CaCuF4 (I4/mcm) was studied in r²SCAN, where its average volume per atom equals 12.4 Å^3/atom. Experiment gives CaCuF4 (I4/mcm) a volume of 12.43 Å³/atom (diffraction).

Within r²SCAN, the (211) surface of NaPd3O4 (Pm-3n) (slab: large) is found to have an OH adsorption energy (r2SCAN) of 0.06 eV.

Within r²SCAN, Y2Ir3Si5 (Ibam) is found to have an enthalpy of formation of -1.05 eV/atom.

Sr2BN2F (Pnma) was studied in r²SCAN, where its incompressibility equals 73 GPa.

Sm2Fe4Co13 (C2/m) was studied in r²SCAN, where its incompressibility equals 151 GPa.

aluminum trichloride (AlCl3) (C2/m) was studied in r2SCAN+rVV10, where its enthalpy of formation equals -1.86 eV/atom. In experiments on it, the formation enthalpy is -1.8 eV/atom (298 K).

Within r²SCAN, a dilute Co impurity in Cr3Si4 (I4/mmm) is found to have a solution energy of Co relative to its pure element of 0.20 eV, a Co solution enthalpy at saturation of 0.87 eV and a Co-induced volume change per dopant atom of 0.4 Å³.

The (010) surface of Cu2CdSnSeS3 (Cm) was studied in r2SCAN+rVV10, where its surface energy σ equals 0.74 J/m².

Within r²SCAN, the (100) surface of Hf7N8 (Fm-3m) is found to have a surface energy σ of 1.59 J/m².

Within r²SCAN, the (310) surface of K2Pb2O3 (I213) is found to have a surface energy σ of 0.45 J/m².

Within HSE, LaHfSbO6 (P312) is found to have an average volume per atom of 14.4 Å^3/atom.

The (010) surface of CsBiCdTe3 (Cmcm) (atoms: as cut, against: water) was studied in r2SCAN+rVV10, where its ionization potential (semilocal DFT) equals 2.65 eV and its semi-local DFT electron affinity (EA) equals 1.62 eV.

Ca2Bi2Te5 (P-3m1) was studied in r2SCAN+rVV10, where its enthalpy of formation equals -0.99 eV/atom.

The (10-1) surface of RbMn4O8 (C2/m) was studied in RPBE (remark: on (10−1), next to Mn), where its RPBE energy of O2 fragments coadsorbed on neighboring sites equals -0.75 eV.

U2C2Se (C2/c) was studied in r2SCAN+rVV10, where its average volume per atom equals 17.8 Å^3/atom.

Zn18NbW17N36 (P-6m2) was studied in r²SCAN, where its enthalpy of formation equals -0.43 eV/atom.

The (10-11) surface of LiSr3TaO6 (R-3c) was studied in r²SCAN (remark: may be polar), where its surface energy σ equals 1.15 J/m².

Within r²SCAN, the (10-11) surface of YAg3Te3 (R-3) is found to have a surface energy σ of 0.34 J/m².

Within r²SCAN, Hf3Cu3N (Fd-3m) is found to have a theoretical E_gap of 0.00 eV.

The (120) surface of perovskite samarium scandium oxide was studied in r²SCAN, where its surface energy σ equals 1.64 J/m².

Within r²SCAN, Ti4CoN2 (Cmcm) is found to have a crystal density of 5.65 g cm⁻³, a ΔE vs. competing phases of 21 meV atom⁻¹, a cohesive energy (E_coh) of 6.01 eV/atom and an electronic DOS g(E_F) of 0.42 per eV per atom.

The (014) surface of YNbN2 (Pnma) was studied in r²SCAN, where its electron work function equals 3.31 eV.

Li2Cd2O3 (R-3m) was studied in QSGW with the vertex, where its vertex-corrected QSGW band gap equals 3.50 eV and its E_g^dir (QSGW + vertex) equals 3.50 eV.

Cu2Au (P-3m1) was studied in r²SCAN, where its enthalpy of formation equals 0.06 eV/atom.